Simulation summary

monoclinic LaYNb2O8 (P2) by DFT-PBEsol -> mean atomic volume 13 Å³/atom
rhombohedral NaYSe2 (R-3m) by DFT-PBEsol -> mean atomic volume 25 Å³/atom
LaScH4 (R-3m) by PET-OMat-S (machine-learned potential) -> mean atomic volume 12 Å³/atom
tetragonal SnP by DFT-PBEsol -> mean atomic volume 22 Å³/atom
orthorhombic SnBi (Cmce) by MACE-MPA-0 (machine-learned potential) -> mean atomic volume 30 Å³/atom
rhombohedral Mg (R-3m) by EAM (force field) -> mean atomic volume 23 Å³/atom [expt.: Mg (P63/mmc): volume 23.24 Å³/atom (diffraction)]
A-type Y2O3 by CHGNet 0.3.0 (machine-learned potential) -> mean atomic volume 14 Å³/atom [expt.: Y2O3 (Ia-3): volume 14.87 Å³/atom (diffraction)]
ZrGe2Si3N8 (R-3m) by revPBE -> mean atomic volume 10 Å³/atom
monoclinic MgSn3PbSe3Te2 (Cm) by DFT-PBE -> mean atomic volume 29 Å³/atom
rhombohedral Sr2N (R-3m) by r²SCAN+D3(BJ) -> mean atomic volume 29 Å³/atom
In4GaSb5 (Imm2) by DFT-PBEsol -> mean atomic volume 33 Å³/atom
orthorhombic Ni2GaBi (Pmn21) by MACE-MPA-0 (machine-learned potential) -> mean atomic volume 16 Å³/atom
orthorhombic In2AlP3 (Imm2) by DFT-PBEsol -> mean atomic volume 24 Å³/atom
rhombohedral PdGa2Al2Ge (R3m) by DFT-PBEsol -> mean atomic volume 18 Å³/atom
hexagonal ZrMoN2 (P-6m2) by PET-OMat-S (machine-learned potential) -> mean atomic volume 11 Å³/atom
orthorhombic Zn3STe2 (F222) by PET-OMAD-S (machine-learned potential) -> mean atomic volume 25 Å³/atom